* cubic MoFe₃ (Pm3̄n), at the lattice parameters of CrFe₃: PBEsol net moment 1.3 μB per atom
* full-Heusler FeCo₂Si, [001]–[110] shear strain: +1.8%: LDA net moment 1.3 μB per atom [experiment: unstrained FeCo2Si (Heusler L2_1, Fm-3m): saturation moment per atom 1.5 μB (low temperature magnetometry)]
* cubic CoRu₂Si (F4̄3m): PBEsol net moment 0.6 μB per atom
* Fe7Ni (Pmmm): LDA net moment 2.2 μB per atom